Simulation summary

| Crystal | Space group | System | Theory | Remark | Result | experiment |
|---|---|---|---|---|---|---|
| H3IrSc | Cmcm, orthorhombic | - | DFT-PBEsol | - | mean atomic volume 9 A^3/atom | - |
| HMgPt3 | Pm-3m, cubic | - | DFT-PBE | - | formation energy per atom -0.4 eV/atom | - |
| Al2LiLu | Fm-3m, cubic | - | DFT-r2SCAN | - | total magnetic moment per atom 0.0 μ_B/atom | - |
| Hg2Nb2O6Se | C2, monoclinic | gap: HSE06, wavelength: 589, thickness: 500 | r2SCAN with independent particles and HSE06's gap, at 589 nm | - | refractive index at 589 nm (for photon energies below the direct gap) 2.56; birefringence at 589 nm (if below the direct band gap) 0.023 | - |
| AgPt3Sb3Zr2 | Imm2, orthorhombic | - | r2SCAN+rVV10 | - | formation energy per atom -0.8 eV/atom | - |
| Tl4Sn2SiO3(PO4)2 | P21 | - | r2SCAN+rVV10 | - | K0 24 GPa | - |
| CaCd2In | Fm-3m, cubic | - | r2SCAN, for the best-conducting or the mean polarisation | - | energy of the first plasmon for the polarisation of highest conductivity or averaged over polarisations 9.29 eV | - |
| CrNbP | Pnma, orthorhombic | - | DFT-PBEsol | the magnetic order is undecided | total magnetic moment per atom 0.4 μ_B/atom | - |
| cotunnite-type strontium hydride | - | - | DD-r2SCANH with spin-orbit coupling | - | calculated bandgap energy 5.3 eV | - |
| VCrB4 | R3m | - | DFT-PBEsol | - | mean atomic volume 8 A^3/atom | - |
| barium cyanamide (BaCN2) | R3m, rhombohedral | - | DFT-r2SCAN | - | highest zone-centre vibrational wavenumber excluding the longitudinal-optical (LO) shift 2157 cm⁻¹; differential Raman cross-section per unit volume of the most intense peak between 120 and 400 cm⁻¹ 649.6 10⁻⁹ per cm and steradian; differential Raman cross-section per unit volume summed over all non-LO lines between 120 and 400 cm⁻¹ 1260.1 10⁻⁹ per cm and steradian; area of the dominant Raman band in the 120–400 cm⁻¹ window normalised to the whole-spectrum area 47 % | BaCN2 (tetragonal, I4/mcm): highest zone-centre phonon 1960 cm⁻¹ (powder, FT-IR) |
| TlLaSe3 | P21/m | - | r2SCAN+rVV10 | - | density 6.60 g/cm^3; cohesion energy 4.26 eV/atom | - |
| BiISr | I4/mmm, tetragonal | - | r2SCAN+rVV10 | - | optical transmission window width above the lowest-energy plasmon 0.01 eV; spectral width of the hyperbolic region 2.09 eV; chroma C* 51; CIE 1976 lightness (L*) 79; colour coordinate a* 4; colour coordinate b* 51 | - |
| ZnNH | P213 | - | r2SCAN+D4 | - | total magnetic moment per atom 0.0 μ_B/atom | - |
| LaBiTa2O8 | P1 | - | r2SCAN+rVV10 | - | formation energy per atom -3.0 eV/atom | - |
| F2OSn2 | C2/m, monoclinic | - | r2SCAN+rVV10 with independent particles and HSE06's gap, at long wavelengths | - | independent-particle birefringence Δn in the long-wavelength limit 0.187; long-wavelength refractive index (IPA) 2.12 | - |
| GeSeS | Cc | temperature: 300, bands: hse06, carriers: holes, doping: 19 | strained cells' stresses (r2SCAN) | - | input longitudinal modulus for the AMSET calculation 41 GPa | - |
| Ca4P3Rb | R-3m, rhombohedral | - | r2SCAN+rVV10 | - | total magnetic moment per atom 0.0 μ_B/atom | - |
| NbMo2ReTe8 | Pmm2 | - | DFT-r2SCAN | - | m*_DOS,e 2.73 m0; m*e along the lightest axis 1.16 m0; largest principal value of the conduction-band effective mass tensor 2.73 m0; splitting between the lowest and next conduction bands at the conduction band minimum 0.34 eV; DOS effective mass md* for holes 2.01 m0; lowest hole effective mass in any crystal direction 1.17 m0 | - |
| BeMoN4Sr2 | I-4, tetragonal | - | DFT-PBE | - | density 4.83 g/cm^3; energy relative to the most stable decomposition products 123 meV per atom; cohesion energy 5.07 eV/atom | - |
| Cd4IP5 | I-4, tetragonal | - | the Wannier-Mott model (on r2SCAN's masses and permittivity) | - | Wannier-Mott exciton radius 51.3 Å; Eb (Wannier-Mott) 0.016 eV | - |
| Rb2BrF3 | C2/m | - | r2SCAN+rVV10 | - | formation energy per atom -2.2 eV/atom | - |
| Li2Rh4Bi3 | P63/mcm | - | r2SCAN+rVV10 | - | maximum local magnetic moment 0.39 Bohr magnetons; saturation magnetization 0.04 T; absolute value of the spin polarization at EF 25 %; energy by which FM order is favored over the best competing order 8.7 meV per magnetic atom | - |
| ClCuSeTe | P2_1/c, monoclinic | - | DFT-HSE06 | - | calculated bandgap energy 1.8 eV | - |